Computed values

1. InNaP (P1̄, triclinic): HSE06 Hill-averaged shear modulus GH 17.24 GPa, VRH Young's modulus 44.46 GPa, ν_VRH 0.289, longitudinal sound velocity vl (polycrystalline) 3.965 km s⁻¹, transverse elastic wave velocity in the polycrystal 2.158 km s⁻¹, Debye temperature ΘD from the average sound velocity 244.3 K
2. Al₅Ag₂Ni (R3m, rhombohedral): PET-OMat-S (machine-learned potential) Hill-averaged shear modulus GH 34.04 GPa, VRH Young's modulus 90.84 GPa, elastic tensor component C11 126.3 GPa, elastic tensor component C12 69.00 GPa, elastic tensor component C13 70.15 GPa, elastic tensor component C33 155.6 GPa
3. VFe2Pt3 (P4/mmm): PET-OMat-S (machine-learned potential) Hill-averaged shear modulus GH 95.90 GPa, VRH Young's modulus 246.8 GPa, elastic tensor component C11 364.3 GPa, elastic tensor component C12 39.39 GPa, elastic tensor component C13 155.5 GPa, elastic tensor component C33 320.9 GPa
4. Pb₂AlNaO₆ (R3, rhombohedral): SevenNet-0 (machine-learned potential) Hill-averaged shear modulus GH 47.75 GPa, VRH Young's modulus 122.1 GPa, elastic tensor component C11 171.7 GPa, elastic tensor component C12 78.85 GPa, elastic tensor component C13 48.36 GPa, elastic tensor component C33 142.1 GPa
5. Pt₄CoFe₅ (Pmmm, orthorhombic): EAM (force field) Hill-averaged shear modulus GH 48.73 GPa, VRH Young's modulus 134.8 GPa, ν_VRH 0.384, longitudinal sound velocity vl (polycrystalline) 4.169 km s⁻¹, transverse elastic wave velocity in the polycrystal 1.811 km s⁻¹, Debye temperature ΘD from the average sound velocity 262.4 K
6. RuCo₂Ir₁₂ (I4/m, tetragonal): PET-OMat-S (machine-learned potential) Hill-averaged shear modulus GH 196.6 GPa, VRH Young's modulus 485.0 GPa, elastic tensor component C11 535.7 GPa, elastic tensor component C12 174.6 GPa, elastic tensor component C13 202.1 GPa, elastic tensor component C33 498.8 GPa
7. c-Zr3N4 (I-43d): PBEsol Hill-averaged shear modulus GH 142.1 GPa, VRH Young's modulus 357.3 GPa, elastic tensor component C11 436.4 GPa, elastic tensor component C12 150.1 GPa, elastic tensor component C44 141.3 GPa, ν_VRH 0.258; vs expt.: Zr3N4 (Pnma): Young's modulus = 171.5 GPa (film, mean of five paired hardness and modulus readings)
8. CdZn4Se4Te (R3m): Stillinger-Weber (force field) Hill-averaged shear modulus GH 28.92 GPa, VRH Young's modulus 76.01 GPa, elastic tensor component C11 125.3 GPa, elastic tensor component C12 55.77 GPa, elastic tensor component C13 41.45 GPa, elastic tensor component C33 95.13 GPa
9. Hg₃SSe₂ (Cc, monoclinic): PET-OMat-S (machine-learned potential) Hill-averaged shear modulus GH 15.12 GPa, VRH Young's modulus 40.58 GPa, ν_VRH 0.342, longitudinal sound velocity vl (polycrystalline) 2.910 km s⁻¹, transverse elastic wave velocity in the polycrystal 1.427 km s⁻¹, Debye temperature ΘD from the average sound velocity 154.4 K
10. rosiaite-type lead metaantimonate: MACE-MPA-0 (machine-learned potential) Hill-averaged shear modulus GH 43.26 GPa, VRH Young's modulus 111.5 GPa, elastic tensor component C11 202.8 GPa, elastic tensor component C12 90.24 GPa, elastic tensor component C13 45.81 GPa, elastic tensor component C33 96.79 GPa
11. Pt6Ni5P (Immm): MACE-MPA-0 (machine-learned potential) Hill-averaged shear modulus GH 61.07 GPa, VRH Young's modulus 167.1 GPa, ν_VRH 0.368, longitudinal sound velocity vl (polycrystalline) 4.361 km s⁻¹, transverse elastic wave velocity in the polycrystal 1.991 km s⁻¹, Debye temperature ΘD from the average sound velocity 281.1 K
12. Ca₃PBr₃ (Pm3̄m, cubic): PET-OMAD-S (machine-learned potential) Hill-averaged shear modulus GH 26.74 GPa, VRH Young's modulus 65.82 GPa, elastic tensor component C11 95.49 GPa, elastic tensor component C12 13.33 GPa, elastic tensor component C44 19.93 GPa, ν_VRH 0.231
13. GaRh₅Y₆ (Immm, orthorhombic): MACE-MPA-0 (machine-learned potential) Hill-averaged shear modulus GH 34.99 GPa, VRH Young's modulus 93.51 GPa, ν_VRH 0.336, longitudinal sound velocity vl (polycrystalline) 4.372 km s⁻¹, transverse elastic wave velocity in the polycrystal 2.172 km s⁻¹, Debye temperature ΘD from the average sound velocity 263.6 K
14. Mg4SnTe2Se3 (Cm): PET-OMat-S (machine-learned potential) Hill-averaged shear modulus GH 9.91 GPa, VRH Young's modulus 26.87 GPa, highest Γ-point phonon frequency of the simulation cell 281.8 cm^-1, ν_VRH 0.355, longitudinal sound velocity vl (polycrystalline) 3.429 km s⁻¹, transverse elastic wave velocity in the polycrystal 1.625 km s⁻¹
15. Fe₂HfSr₃O₉ (P3̄m1, trigonal): SevenNet-0 (machine-learned potential) Hill-averaged shear modulus GH 41.00 GPa, VRH Young's modulus 109.4 GPa, elastic tensor component C11 177.9 GPa, elastic tensor component C12 80.82 GPa, elastic tensor component C13 69.06 GPa, elastic tensor component C33 191.9 GPa
16. In₂ZnCu₂Se₄S (Cm, monoclinic): MACE-MPA-0 (machine-learned potential) Hill-averaged shear modulus GH 20.89 GPa, VRH Young's modulus 55.60 GPa, highest Γ-point phonon frequency of the simulation cell 280.8 cm^-1, enthalpy of mixing ΔH_mix from the Cm end members Cu₂ZnIn₂Se₅ and Cu₂ZnIn₂S₅ 1.644 meV atom⁻¹, ν_VRH 0.331, longitudinal sound velocity vl (polycrystalline) 3.967 km s⁻¹
17. rock-salt cobalt(II) oxide (Fm3̄m, cubic): PET-OMat-S (machine-learned potential) Hill-averaged shear modulus GH 68.90 GPa, VRH Young's modulus 181.1 GPa, elastic tensor component C11 257.7 GPa, elastic tensor component C12 114.5 GPa, elastic tensor component C44 67.15 GPa, ν_VRH 0.314; vs expt.: shear modulus = 71.3 GPa (cubic, single crystal, 298 K, Hill average from single-crystal moduli), Young's modulus = 191 GPa (polycrystal, 298 K), C11 = 256 GPa, C12 = 146.99 GPa (single crystal, 298 K), C44 = 83 GPa (rock salt, single crystal), Poisson's ratio = 0.326 (rock salt, single crystal, 303 K, Hill average from single-crystal constants, ultrasonic pulse)
18. Th₂S₂SeH₂ (R3̄m, rhombohedral): PET-OMat-S+D3(BJ) (machine-learned potential) Hill-averaged shear modulus GH 30.37 GPa, VRH Young's modulus 76.34 GPa, elastic tensor component C11 161.9 GPa, elastic tensor component C12 49.35 GPa, elastic tensor component C13 19.51 GPa, elastic tensor component C33 52.16 GPa
19. CuLiHPS₄ (P1, triclinic): r²SCAN Hill-averaged shear modulus GH 17.05 GPa, VRH Young's modulus 43.44 GPa, highest Γ-point phonon frequency of the simulation cell 2286 cm^-1, ν_VRH 0.274, longitudinal sound velocity vl (polycrystalline) 4.533 km s⁻¹, transverse elastic wave velocity in the polycrystal 2.530 km s⁻¹
20. HgPb₂S₃ (C2/m, monoclinic): PET-OMAD-S (machine-learned potential) Hill-averaged shear modulus GH 17.47 GPa, VRH Young's modulus 46.34 GPa, ν_VRH 0.326, longitudinal sound velocity vl (polycrystalline) 2.896 km s⁻¹, transverse elastic wave velocity in the polycrystal 1.471 km s⁻¹, Debye temperature ΘD from the average sound velocity 169.3 K
21. SnHgCs₂Te₄ (I4̄2m, tetragonal): PET-OMat-S (machine-learned potential) Hill-averaged shear modulus GH 5.17 GPa, VRH Young's modulus 13.67 GPa, elastic tensor component C11 19.62 GPa, elastic tensor component C12 8.83 GPa, elastic tensor component C13 5.74 GPa, elastic tensor component C33 38.35 GPa
22. Ge₃SSe₅ (P31m, trigonal): rev-vdW-DF2 Hill-averaged shear modulus GH 16.82 GPa, VRH Young's modulus 43.63 GPa, elastic tensor component C11 107.0 GPa, elastic tensor component C12 41.08 GPa, elastic tensor component C13 22.02 GPa, elastic tensor component C33 26.49 GPa
23. ordered Cd₀.₂₅Hg₀.₂₅Zn₀.₅Te₀.₅Se₀.₅ (Pm, monoclinic): Stillinger-Weber (force field) Hill-averaged shear modulus GH 24.05 GPa, VRH Young's modulus 63.24 GPa, highest Γ-point phonon frequency of the simulation cell 301.3 cm^-1, enthalpy of mixing ΔH_mix from the Pm end members CdHgZn₂Te₄ and CdHgZn₂Se₄ 7.828 meV atom⁻¹, ν_VRH 0.315, longitudinal sound velocity vl (polycrystalline) 3.742 km s⁻¹
24. ordered MoTa₁.₅Nb₀.₅AlC₃ (Pm, monoclinic): PET-MAD-S 1.6 (machine-learned potential) Hill-averaged shear modulus GH 53.80 GPa, VRH Young's modulus 150.0 GPa, highest Γ-point phonon frequency of the simulation cell 763.5 cm^-1, enthalpy of mixing ΔH_mix from the R3m end members MoNb₂AlC₃ and MoTa₂AlC₃ -2.641 meV atom⁻¹, ν_VRH 0.394, longitudinal sound velocity vl (polycrystalline) 5.597 km s⁻¹